DFT results

rev-vdW-DF2 gives a sheet of PbTiTe₃ (R3m, No. 160) (thickness 1 layer) a vacuum work function of 5.13 eV.
DFT-PBE predicts that the (11-20) surface of NiAs-type AlAs (P63/mmc) (5.6 Å film) has a vacuum work function of 5.27 eV.
PBE+D3(BJ) gives a sheet of NbS₂ (niobium disulphide) (P6₃/mmc, No. 194) (4L) a vacuum work function of 6.10 eV.
DFT-PBEsol gives Hf₃Zr₃SiC₂N₃(010) surface (Cm, No. 8) (thickness t = 10.0 Å) a vacuum work function of 3.02 eV.
DFT (r2SCAN) predicts that the (110) surface of PtS₂ (platinum(IV) sulfide) (Pa3̄, No. 205) (thickness t = 10.3 Å) has a vacuum work function of 5.68 eV.
DFT (LDA) gives alpha-zirconium monosilicide(010) surface (Pnma, No. 62) (thickness t = 3.8 Å) a vacuum work function of 4.11 eV.
DFT-PBEsol gives the (010) surface of IrCu2Al3 (Cmmm) (6.3 Å film) a vacuum work function of 4.77 eV.
DFT (r2SCAN) predicts that the (101) surface of RuCuAl4 (P4/mmm) (13.4 Å film) has a vacuum work function of 4.39 eV.
DFT-PBEsol gives a (11-20) film of CaSi₂ (calcium disilicide) (thickness ~8 Å, Sr replacing the outermost Ca atoms) a vacuum work function of 3.36 eV.
DFT (LDA) predicts that I_{Te} (next to 3 Ge) in a sheet of GeSb₂SeTe₃ (1 in every 12 substituted) (remark: doubtful) has a vacuum work function of 3.93 eV.
RPBE gives the (110) surface of Ti2HfCN2 (I4/mmm) (6.6 Å film) a vacuum work function of 2.66 eV.
DFT-PBE gives the (100) surface of Mo3B2 (P4/mbm) (9.0 Å film) a vacuum work function of 4.39 eV.
DFT-PBEsol gives Co₂GeSi(100) surface (P2₁, No. 4) (thickness t = 13.6 Å) a vacuum work function of 4.61 eV.
DFT-PBEsol gives Si₂CGe(112̄0) surface (R3m, No. 160) (thickness t = 5.1 Å) a vacuum work function of 4.84 eV.
DFT-PBEsol gives the (111) surface of Nb (Im-3m) (7.6 Å film) a vacuum work function of 3.80 eV. When it is measured, the work function is 4.37 eV (single crystal, (111) face, recommended from several methods).
DFT (LDA) gives pyrite-type palladium diselenide(001) surface (thickness t = 15.8 Å) a vacuum work function of 5.11 eV. In the lab, PdSe2 (puckered pentagonal layered, Pbca) shows a work function of 4.88 eV (film, 20 layers, Kelvin probe force microscopy).